crystal	symmetry	functional	compression modulus [GPa]	observed
AgSn3	I4/mmm	PET-OMat-S (machine-learned potential)	55	-
rhombohedral KLaTe₂	R3̄m, No. 166	PET-OMAD-S (machine-learned potential)	25	-
rhombohedral Ca₂IP	R3̄m, No. 166	PBEsol	37	-
B1 OSr	-	PBEsol	94	bulk modulus = 91 GPa (powder, high-pressure X-ray diffraction)